[r2SCAN meta-GGA] LiHf2N3 (C2/m), neutral N vacancy, N-rich: defect formation energy = 3.1 eV
[an independent-particle absorption spectrum (r2SCAN+rVV10, shifted to HSE06's gap)] Rb2GdScO4 (P-31m), gap: HSE06, wavelength: 589, thickness: 500: theoretical absorption onset offset E_onset − Eg = 0.36 eV, n at 589 nm = 1.92, birefringence at 589 nm = 0.075
[r2SCAN meta-GGA] AgTcO3 (R-3c): E_f = -1.1 eV/atom
[r2SCAN meta-GGA] Sc2Hf5Ti2N10 (P-1): D_calc = 9.22 g/cc, signed distance to the hull of all other phases (positive above) = 36 meV per atom, E_coh = 7.09 eV/atom, electronic density of states at the Fermi level N(EF) = 0.24 per eV per atom
[r2SCAN meta-GGA] Rb2Cr2O7 (C2/c): modulus of elasticity in shear = 9 GPa, Young's modulus E = 24 GPa
[r2SCAN+U] Li3Ni2TiO6 (C2), neutral oxygen-site vacancy (V_O), under oxygen-rich conditions: defect formation energy = 1.9 eV
[HSE06 without dispersion (on r2SCAN+rVV10's structures)] 1T-CrTe2 (P-3m1), scheme: MBD-FI, parts: layers: exfoliation energy E_exf at the HSE06 level with no vdW term = 4.0 meV/Å²
[r2SCAN+rVV10] AgBi15O8F32 (P1): E_f = -2.3 eV/atom
[r2SCAN meta-GGA] Gd4Lu2Al9SiO23N (C2): average volume per atom = 11 Å3/atom
[r2SCAN meta-GGA] RbHf4Ta2N9 (P-1): D_calc = 8.24 g/cc, signed distance to the hull of all other phases (positive above) = 40 meV per atom, E_coh = 6.87 eV/atom
[r2SCAN+D4] TaBN (P-3m1): modulus of elasticity in shear = 51 GPa, Young's modulus E = 132 GPa
[r2SCAN meta-GGA] YbNiSn (Pnma): modulus of elasticity in shear = 34 GPa, Young's modulus E = 90 GPa
[r2SCAN meta-GGA] Fe2Co4SiAs (P4/mmm): D_calc = 8.15 g/cc, signed distance to the hull of all other phases (positive above) = 95 meV per atom, E_coh = 4.69 eV/atom, electronic density of states at the Fermi level N(EF) = 0.32 per eV per atom
[DFT (PBEsol)] CrSn6Ge6Te13(001) surface (P1): surface energy per unit area = 0.3 J m-2
[HSE06 hybrid DFT] AlO(OH) (I4/m): theoretical smallest direct gap = 4.13 eV
[r2SCAN+rVV10] KNa5Ba3O6 (P2_1/m): D_calc = 4.23 g/cc, signed distance to the hull of all other phases (positive above) = 22 meV per atom, E_coh = 3.95 eV/atom
[HSE06 hybrid DFT] In3As5O12 (I-43m): theoretical smallest direct gap = 3.71 eV, theoretical Eg^SOC = 3.71 eV
[DFT-LDA] Ni4GaSi7 (P-43m): K0 = 165 GPa
[r2SCAN+rVV10] BeHgSi2As4 (I-4): average volume per atom = 21 Å3/atom
[r2SCAN meta-GGA] double perovskite Ba2CaTeO6, neutral oxygen-site vacancy (V_O), under oxygen-rich conditions: defect formation energy = 4.0 eV
[r2SCAN meta-GGA] Ba2ZnO2Cl2 (Cmce): net spin moment = 0.0 μB per atom
[r2SCAN meta-GGA] LaMn3Ti4O12 (Im-3): K0 = 211 GPa
[r2SCAN meta-GGA] InSbSe(0001) surface (P3m1): surface energy per unit area = 0.0 J m-2
[r2SCAN+D4] VMoO5(OH) (P-1): D_calc = 3.95 g/cc, signed distance to the hull of all other phases (positive above) = 34 meV per atom
[r2SCAN meta-GGA] alpha-TaO(PO4): average volume per atom = 12 Å3/atom [experiment: TaO(PO4) (P21/c): volume 14.08 Å³/atom (diffraction)]
[r2SCAN meta-GGA] Ni2As(111) surface (Cmc2_1), nonmagnetic calculation: surface energy per unit area = 1.1 J m-2
[r2SCAN+rVV10] Li2NbO3 (Immm): E_f = -2.6 eV/atom
[r2SCAN+rVV10] CdAsSe2Br (C2/m): E_f = -0.5 eV/atom
[r2SCAN+rVV10] ScInSe2 (P6_3/mmc): theoretical band-gap energy = 0.3 eV
[r2SCAN+rVV10] In23MoAs8Te24 (Cm) (remark: the magnetic order is undecided): maximum local moment m_max = 1.75 μB, μ_0M_s = 0.00 T, energy gain of the FM state over the most stable alternative spin configuration = -2 meV per magnetic atom
[r2SCAN meta-GGA] TiPd4Zn3 (P2_1): E_f = -0.5 eV/atom
[r2SCAN meta-GGA] D023 MnPd3: K0 = 162 GPa